Simulation summary

GGA-PBEsol run on TaNbWAg3 (Pm) (remark: without LO-TO splitting) finished: highest zone-center phonon frequency = 206 cm-1
HSE run on IrMo3 (Pm-3n, #223), +2% [111] uniaxial strain (remark: without LO-TO splitting) finished: highest zone-center phonon frequency = 215 cm-1
PET-OMat-S+D3(BJ) (machine-learned potential) run on In3AlP3As (Cm) (remark: without LO-TO splitting) finished: highest zone-center phonon frequency = 418 cm-1
DFT-LDA run on InSn3O (Pm-3m, #221), under biaxial strain of +2% in the (001) plane, other dimensions fixed (remark: without LO-TO splitting) finished: highest zone-center phonon frequency = 85 cm-1
rVV10 run on SeTe2 (P1, #1) (remark: doubtful: the cells may differ in a second way, such as a distortion that only some of them made, so their differences needn't come from the stated change; without LO-TO splitting) finished: highest zone-center phonon frequency = 158 cm-1
HSE run on ZnRuNbHf (I4/mmm, #139) (remark: without LO-TO splitting) finished: highest zone-center phonon frequency = 220 cm-1
PET-MAD-S 1.6 (machine-learned potential) run on Hg3STe2 (Imm2) (remark: without LO-TO splitting) finished: highest zone-center phonon frequency = 237 cm-1
MEAM (force field) run on PdCo8 (I4/mmm), +3% biaxial strain in the (001) plane, other dimensions held (remark: without LO-TO splitting) finished: highest zone-center phonon frequency = 268 cm-1
HISS run on NbTaZr2Ge2 (Immm, #71) (remark: without LO-TO splitting) finished: highest zone-center phonon frequency = 284 cm-1
GGA-PBEsol run on orthorhombic PtSi (Pnma, #62), (100)-plane biaxial strain: +3% (remark: without LO-TO splitting) finished: highest zone-center phonon frequency = 393 cm-1
HSE run on SnScY (P4/nmm, #129) (remark: without LO-TO splitting) finished: highest zone-center phonon frequency = 246 cm-1
PET-MAD-S 1.6 (machine-learned potential) run on InPd3 (P63/mmc, #194) (remark: without LO-TO splitting) finished: highest zone-center phonon frequency = 207 cm-1
PET-OMat-S (machine-learned potential) run on Nb2WTiC4 (Cm) (remark: without LO-TO splitting) finished: highest zone-center phonon frequency = 607 cm-1
PET-MAD-S 1.6 (machine-learned potential) run on Hg3Cd3Se2Te4 (Cm, #8), +2.4% [010] uniaxial strain (remark: without LO-TO splitting) finished: highest zone-center phonon frequency = 168 cm-1
CHGNet 0.3.0+D3(BJ) (machine-learned potential) run on 3R-MoSe2, -3% [11-20] uniaxial strain (remark: without LO-TO splitting) finished: highest zone-center phonon frequency = 290 cm-1; vs lab value: MoSe2 (bilayer, P63/mmc): highest zone-centre phonon 354 cm⁻¹ (few layers, 2 layers, 4 K, near-resonant Raman)
PET-MAD-S 1.6 (machine-learned potential) run on CaSF (C2/m, #12), constrained to the BaSF lattice (remark: without LO-TO splitting) finished: highest zone-center phonon frequency = 440 cm-1
GGA-PBEsol run on AlCu2Pt (P4/mmm, #123) (remark: without LO-TO splitting) finished: highest zone-center phonon frequency = 283 cm-1
GGA-PBEsol run on anatase (TiO2), (001)-plane biaxial strain: +0.8% (remark: without LO-TO splitting) finished: highest zone-center phonon frequency = 602 cm-1; vs lab value: unstrained TiO2 (anatase, I41/amd): highest zone-centre phonon 639 cm⁻¹ (powder, Raman)
r²SCAN run on BiNbO4 (Cmc21), +1% biaxial strain in the (001) plane (remark: without LO-TO splitting) finished: highest zone-center phonon frequency = 875 cm-1; vs lab value: unstrained BiNbO4 (Pnna): highest zone-centre phonon 894 cm⁻¹ (powder, Raman scattering at room temperature)
r2SCAN+D3(BJ) run on rhombohedral WS2, -1.2% [1-100] uniaxial strain (remark: without LO-TO splitting) finished: highest zone-center phonon frequency = 441 cm-1; vs lab value: WS2 (P63/mmc): highest zone-centre phonon 438 cm⁻¹ (at 300 K, by infrared reflectance, on a pressed pellet)
GGA-PBEsol run on Al2GaSb3 (Imm2, #44) (remark: without LO-TO splitting) finished: highest zone-center phonon frequency = 313 cm-1
r²SCAN run on RbCs2As (Fm-3m) (remark: without LO-TO splitting) finished: highest zone-center phonon frequency = 84 cm-1
PET-OMat-S+D3(BJ) (machine-learned potential) run on H5NCl2 (Imm2, #44) (remark: without LO-TO splitting) finished: highest zone-center phonon frequency = 3174 cm-1
HSE run on TiTa2Mg2 (I4/mmm, #139) (remark: without LO-TO splitting) finished: highest zone-center phonon frequency = 246 cm-1
GGA-PBEsol run on GeSiC (P3m1, #156), at a pressure of 6 GPa (remark: without LO-TO splitting) finished: highest zone-center phonon frequency = 743 cm-1
rev-vdW-DF2 run on B11 AuTi (P4/nmm, #129) (remark: without LO-TO splitting) finished: highest zone-center phonon frequency = 287 cm-1
PET-OMat-S (machine-learned potential) run on LaGe5 (Immm, #71), (100)-plane biaxial strain: +2.25% (remark: without LO-TO splitting) finished: highest zone-center phonon frequency = 199 cm-1
r2SCAN+D3(BJ) run on Ga4Se3S (P63mc, #186), (0001)-plane biaxial strain: -2.4% (remark: without LO-TO splitting) finished: highest zone-center phonon frequency = 350 cm-1; vs lab value: unstrained Ga4Se3S (alloy, P-6m2): highest zone-centre phonon 324.9 cm⁻¹ (300 K, Raman scattering)
DFT-LDA run on SnAgSb (F-43m, #216), +2.25% [001] uniaxial strain (remark: without LO-TO splitting) finished: highest zone-center phonon frequency = 117 cm-1
r²SCAN run on β-HgS, -1% [001] uniaxial strain (remark: without LO-TO splitting) finished: highest zone-center phonon frequency = 160 cm-1; vs lab value: HgS (F-43m): highest zone-centre phonon 177 cm⁻¹ (film, optical spectra)
GGA-PBEsol run on Al4Cu2AgIr (Cmm2, #35) (remark: without LO-TO splitting) finished: highest zone-center phonon frequency = 395 cm-1
r²SCAN run on Ga3Al2Bi3Sb2 (C2), +1.6% biaxial strain in the (001) plane (remark: without LO-TO splitting) finished: highest zone-center phonon frequency = 289 cm-1